Computed values

Compound & Space group & Case & Method & Result & experimental value \\
\hline
CoPt$_{3}$Cu$_{2}$ & Pmm2 & (110) slab, 8.7-Å-thick slab & GGA-PBEsol & total magnetic moment per atom 0.43 μB/atom & - \\
TaRh$_{2}$ & Cmcm & (001) slab, 9.7-Å-thick slab & r²SCAN & specific surface energy 2.67 J m⁻² & - \\
Pt$_{2}$Al$_{3}$ & P$\bar{3}$m1 & titanium replacing platinum, 1/18 substitution & r²SCAN & lattice parameter along the a axis 4.228 Å; length of lattice vector c 5.202 Å; average of the 11 shortest interatomic distances from the doping site 2.729 Å; relative change in volume per atom 1.046 % & - \\
gamma-InSe & R3m & ultrathin sheet, 2-layer-thick film & rev-vdW-DF2 & E$_{vac}$ − E$_{CBM}$ 4.93 eV & InSe (layered, R3m): electron affinity 4.45 eV (few layers) \\